First-principles data

- N₄Sc₃Ti in Pm-3m, #221: r²SCAN+rVV10 calculated energy band gap 0.00 eV
- N₂SiZn in P3m1, #156, under an applied pressure of 9 GPa: DFT (LDA) calculated energy band gap 1.16 eV
- NbTa₅ in Pmm2, #25: DFT (PBEsol) enthalpy of formation 0.23 eV/atom
- Sb in Pm-3m: SCAN (remark: doubtful) average DOS within approximately ±0.2 eV of the Fermi level 0.495 states/eV per atom
- Au₂Ti in I4/mmm, #139, +1.6% equibiaxial strain in (001): DFT (PBEsol) average DOS within approximately ±0.2 eV of the Fermi level 0.609 states/eV per atom, ⟨vF⟩ 1.919 10⁵ m/s, near-EF spin polarization 35.03 %, maximum spin magnetic moment on a single atom 0.209 Bohr magnetons, elastic strain energy 6.837 meV per atom, average in-plane stress (tensile positive) 4.288 GPa
- HfGeTi2O8 in P2, +2.4% biaxial strain in the (001) plane: DFT (r2SCAN) atomic volume 12.0 A^3/atom
- C₂SiW in R3m, #160: DFT (r2SCAN) average DOS within approximately ±0.2 eV of the Fermi level 0.381 states/eV per atom, ⟨vF⟩ 3.460 10⁵ m/s
- GeSe₂Sn, two-dimensional crystal: PBEsol+SOC (remark: doubtful) ionization potential 4.52 eV
- Sc2CS in P3m1: DFT (PBE) calculated energy band gap 1.29 eV
- CFe₃ in Pnma, #62, +1.5% equibiaxial strain in (100): DFT (LDA) magnetic moment 1.36 μB/atom; vs measured: unstrained CFe3 (cementite, Pnma): saturation moment per atom = 1.2 μB (291 K, average per Fe atom at 18 C)
- HfO₆SiZn₂ in P2₁/c, #14: DFT (r2SCAN) theoretical density 7.426 g/cm3, nearest-neighbor distance averaged over all atoms 1.867 Å, cell parameter a 5.053 Å, b-axis lattice constant 5.176 Å, cell parameter along the c axis 8.939 Å, β angle of the conventional unit cell 124.0 °
- AlGaIn₄P₆ in Pm, #6, [100] axis strained uniaxially by -3%: DFT (PBE) atomic volume 24.1 A^3/atom
- Ca₂N₂Zn in I4/mmm, #139, +0.8% equibiaxial strain in (001): PET-MAD-S 1.6 (machine-learned potential) elastic strain energy 1.075 meV per atom, average in-plane stress (tensile positive) 1.324 GPa
- BrClInTl in P4mm, #99: DFT (PBE) mean high-frequency relative permittivity 5.765
- low cristobalite (O₂Si), +1% equibiaxial strain in (110): Tersoff (force field) elastic strain energy 0.656 meV per atom, average in-plane stress (tensile positive) 0.693 GPa
- rutile O₂Sn in P4₂/mnm, #136: GW (G0W0 from PBE) calculated minimum direct band gap 2.405 eV; vs measured: band gap = 3.7 eV (rutile)
- BiLi₂O₆V in R3, #146, -1% equibiaxial strain in (0001): DFT (PBEsol) elastic strain energy 2.015 meV per atom, average in-plane stress (tensile positive) -2.528 GPa
- MoSeTe₃W in P3m1, #156, -1.6% equibiaxial strain in (0001): hybrid DFT (HSE06) calculated minimum direct band gap 1.290 eV
- Pt in Fm-3m: DFT (LDA) average DOS within approximately ±0.2 eV of the Fermi level 1.746 states/eV per atom, ⟨vF⟩ 4.454 10⁵ m/s, G_Hill 78.04 GPa, Hill Young's modulus EH 216.4 GPa, elastic modulus C11 390.9 GPa, elastic modulus C12 282.0 GPa; vs measured: shear modulus = 61 GPa (fcc), Young's modulus = 168 GPa (fcc), C11 = 348.7 GPa (single crystal, 300 K, inelastic X-ray scattering), C12 = 251 GPa (fcc)
- PtSSe, sheet: DFT (PBE) (remark: doubtful) ionization potential 6.35 eV
- ScPb2SbO6 in Fm-3m: DFT (PBEsol) enthalpy of formation -1.95 eV/atom
- Ba₂OTe in R-3m, #166, +1.5% biaxial strain in (11-20), no Poisson relaxation: DFT (PBE) calculated minimum direct band gap 1.574 eV; vs measured: unstrained Ba2OTe (P4/nmm): optical gap = 3.0 eV (approximate value)
- AlBP₂ in P3m1, #156: DFT (PBEsol) atomic volume 15.8 A^3/atom
- fluorite-type NiSi₂: DFT (PBE) (remark: without LO-TO splitting) highest optical phonon frequency at Γ 313 1/cm
- CoCuPt in I4mm, #107: EAM (force field) (remark: without LO-TO splitting) highest optical phonon frequency at Γ 260 1/cm
- cubic perovskite O₃SnSr: DFT (r2SCAN) atomic volume 13.5 A^3/atom; vs measured: O3SnSr (Pnma): volume = 13.13 Å³/atom (diffraction)
- BiFeLa₂O₆ in R-3, #148: DFT (PBE) maximum spin magnetic moment on a single atom 4.123 Bohr magnetons
- GeSnTe₂ in Fd-3m, #227: DFT (PBE) (remark: doubtful: it includes the strain energy of another functional's geometry) total energy with respect to the R-3m-ordered phase -0.069 meV per atom
- AlCu₂Ru in F-43m, #216: SevenNet-0 (machine-learned potential) (remark: without LO-TO splitting) highest optical phonon frequency at Γ 277 1/cm
- BiSbSeTe₂ in R3m, #160: PET-OMat-S+D3(BJ) (machine-learned potential) G_Hill 22.18 GPa, Hill Young's modulus EH 57.01 GPa, elastic modulus C11 82.59 GPa, elastic modulus C12 26.34 GPa, elastic modulus C13 33.38 GPa, elastic modulus C33 53.17 GPa
- GeO₄Si in P6₃, #173, [0001] axis strained uniaxially by -1.5%: rigid-ion Morse (force field) (remark: doubtful) elastic strain energy 2.137 meV per atom, applied uniaxial stress (σ > 0 for tension) -2.410 GPa
- Ge₂SiSn in P-4m2, #115: DFT (PBEsol) enthalpy of formation 0.07 eV/atom